DFT results

r2SCAN+U run on CrMoO5 (space group P-1) finished: shear modulus G = 24 GPa, Young's modulus E = 59 GPa
r²SCAN run on Mn4Cu2Au2N (space group I4/mmm), (001) surface finished: E_surf = 1.20 J/m2
r²SCAN run on Mn4Ir2Pd4Si (space group P4/mmm) finished: total magnetic moment per atom = 0.08 μB per atom
r²SCAN run on Zr3Os3BeSi2 (space group P-62m), (10-11) slab finished: vacuum work function = 4.08 eV
r²SCAN run on CuMgOF2 (space group P1) finished: total magnetic moment per atom = 0.00 μB per atom
HSE run on trilithium nitride (Li3N) (space group P6/mmm) finished: calculated band-gap energy = 2.00 eV; vs observed: band gap = 2.2 eV (300 K)
r²SCAN run on BaCrS3 (space group Immm), (011) slab finished: E_surf = 0.21 J/m2
r²SCAN run on Ba4Mn6BiSbAs6 (space group Immm), (001) slab finished: E_surf = 0.69 J/m2
the RPA on formation and cohesion (on r2SCAN's orbitals) run on La3Rh2Sb3 (space group R-3m) finished: ACFDT-RPA formation energy = -1.06 eV atom⁻¹
r2SCAN+rVV10 run on YRu3P4 (space group P21/m) finished: mass density = 7.06 g/cm³, ΔE vs. competing phases = 67 meV atom⁻¹, cohesive energy = 5.74 eV atom⁻¹, DOS at the Fermi level = 0.28 per eV per atom
HSE run on YMn2GaZr2N6 (space group Cm) finished: V/N = 12.9 Å3/atom
r²SCAN run on SrVO3F (space group Pnma) finished: mass density = 4.07 g/cm³, ΔE vs. competing phases = 91 meV atom⁻¹, cohesive energy = 5.73 eV atom⁻¹
r2SCAN+U run on CuPdO2 (space group Pmmm) finished: K0 = 172 GPa
r2SCAN+rVV10 run on ScHg2Sn (space group I4/mmm), (112) slab finished: E_surf = 0.75 J/m2
r²SCAN run on Cr6Pt (space group C2/m) finished: V/N = 13.7 Å3/atom
r2SCAN+U run on Be4Al5V3O16 (space group P21/m) finished: K0 = 227 GPa
r2SCAN+rVV10 run on Cs2BaTe2 (space group Ibam) finished: mass density = 3.91 g/cm³, ΔE vs. competing phases = 147 meV atom⁻¹, cohesive energy = 3.21 eV atom⁻¹
r2SCAN+U run on MnFe2TcO6 (space group R3) finished: K0 = 198 GPa
the RPA on the volume (on r2SCAN's orbitals) run on Cs2AgSb (space group Cmcm) finished: V0 (RPA) = 40.84 Å3/atom
r²SCAN run on silver orthovanadate (Ag3VO4) (space group R3m) finished: V/N = 14.8 Å3/atom; vs observed: Ag3VO4 (C2/c): volume = 14.58 Å³/atom (100 K, diffraction)
r2SCAN+rVV10 run on VTeF (space group Cmmm) finished: heat of formation = -1.65 eV atom⁻¹
r²SCAN run on chalcopyrite zinc germanium diphosphide (space group I-42d), (101) slab finished: E_surf = 0.94 J/m2
r²SCAN run on digallium monoxide (Ga2O) (space group P4/nmm) finished: mass density = 5.20 g/cm³, ΔE vs. competing phases = 160 meV atom⁻¹, cohesive energy = 3.86 eV atom⁻¹, DOS at the Fermi level = 0.22 per eV per atom; vs observed: Ga2O (phase not stated): density = 4.77 g/cm³
GGA-PBEsol run on Co3ZnAl2 (space group P4/mmm) finished: heat of formation = -0.42 eV atom⁻¹